Computed values

Calculations on Sr2PtCuP2 in Amm2 with SevenNet-0 (machine-learned potential) yield a highest zone-centre vibration of the computed cell of 259.4 cm⁻¹.
With DFT (PBEsol), we obtain for SrBiBO4 in C2/m a volume of 14 Å³ per atom.
With DFT (r2SCAN), we obtain for BeCd2Zn2S5 in Imm2 an energy of formation of -0.9 eV per atom.
With DFT (PBEsol), we obtain for Mg4NiCu in I422 a shear modulus (Hill average) of 28.67 GPa, a Young's modulus (Hill average) of 74.79 GPa, an elastic constant C11 of 88.43 GPa, an elastic constant C12 of 63.42 GPa, an elastic constant C13 of 40.63 GPa and an elastic constant C33 of 107.6 GPa.
Calculations on rocksalt PbSe with HSE12 yield a calculated band gap of 0.9 eV. When it is measured, the band gap is 0.26 eV (295 K, optical absorption edge).
Calculations on RbLiGeF6 in P312 with PBEsol+D3(BJ) yield a volume of 15 Å³ per atom.
Calculations on Ta2W2Mo in I4mm with DFT (r2SCAN) yield an energy of formation of -0.1 eV per atom.
Calculations on MnWO4 in P-1 (on the lattice of CuWO4) with hybrid DFT (HSE06) yield a calculated band gap of 2.9 eV.
With hybrid DFT (HSE06), we obtain for MgSbO3 in R-3 a calculated smallest direct gap of 3.293 eV.
With mBEEF, we obtain for Na2LiRhCl6 in R3 a calculated band gap of 2.7 eV.
Calculations on Ta3In in P4/mmm (+2.4% biaxial strain in the (100) plane) with PET-MAD-S 1.6 (machine-learned potential) (remark: without LO-TO splitting) yield a top optical phonon of 164 cm⁻¹.
With DFT (PBEsol), we obtain for Li2RhO2F in P-3m1 a static permittivity of 19.
With WC, we obtain for Cu2Ag in Fd-3m (remark: doubtful: the average over energy may be far from the value at the Fermi level itself, and can even change the other way) a density of states within about 0.2 eV of the Fermi level of 0.328 states/eV per atom.
Calculations on Heusler Co2MnGa in Fm-3m (+0.8% uniaxial strain along [110]) with hybrid DFT (HSE06) yield a density of states within about 0.2 eV of the Fermi level of 0.273 states/eV per atom, a spin polarisation near the Fermi level of -9.05 % and a largest spin moment on one atom of 4.003 μB. As measured, unstrained Co2MnGa (L21, Fm-3m) has an ordered moment of 3 μB (for Mn).
With r²SCAN+rVV10, we obtain for BaGeF in R-3m (remark: doubtful: it includes the strain energy of another functional's geometry) an energy of formation of -2.4 eV per atom.
Calculations on TiNbCu2 in P4/mmm with PET-OMAD-S (machine-learned potential) yield a lowest optical phonon at the zone centre (negative if imaginary) of 144.8 cm⁻¹.
Calculations on YGaTe3 in Cmc21 with PET-OMat-S+D3(BJ) (machine-learned potential) yield a lowest optical phonon at the zone centre (negative if imaginary) of 27.34 cm⁻¹.
Calculations on CoNiCuAl2 in P3m1 (+4.5% shear strain between [0001] and [1-100]) with DFT (PBEsol) yield a lowest optical phonon at the zone centre (negative if imaginary) of 136.3 cm⁻¹.
Calculations on Au2SiS3 in Cmc21 with MACE-MPA-0+D3(BJ) (machine-learned potential) (remark: doubtful: it relaxed to a cell whose proportions differ from the given one's by over 8%) yield a shear modulus (Hill average) of 18.06 GPa, a Young's modulus (Hill average) of 47.55 GPa and a Poisson's ratio (Hill average) of 0.317.
With DFT (r2SCAN), we obtain for HgZn4SeTe4 in Cm a hole mass (harmonic mean over directions) of 0.411 m_e.
With HSEsol, we obtain for MnNi3Ga2 in P-3m1 (+1.5% biaxial strain in the (0001) plane, other dimensions held) a density of states within about 0.2 eV of the Fermi level of 0.360 states/eV per atom, a spin polarisation near the Fermi level of -37.08 %, a largest spin moment on one atom of 4.153 μB, an energy relative to the unstrained cell of 6.249 meV/atom and a mean in-plane stress, positive in tension of 5.601 GPa.
Calculations on Hf2ZrCo3Ni3Ga3 in Imm2 with TM (remark: doubtful: it includes the strain energy of another functional's geometry) yield an energy of formation of -0.5 eV per atom.
With optB86b-vdW, we obtain for KLi2PS4 in I-42m (on the lattice of KLi2AsS4) a calculated band gap of 2.5 eV.
Calculations on Al4Se4BrClI2 in P1 with r²SCAN+D3(BJ) yield a density of 3.629 g/cm³, a mean distance to the nearest neighbour of 2.356 Å, a lattice constant a of 7.630 Å, a lattice constant b of 7.716 Å, a lattice constant c of 7.944 Å and a mean distance from the Se site to its 3 nearest neighbours of 2.442 Å.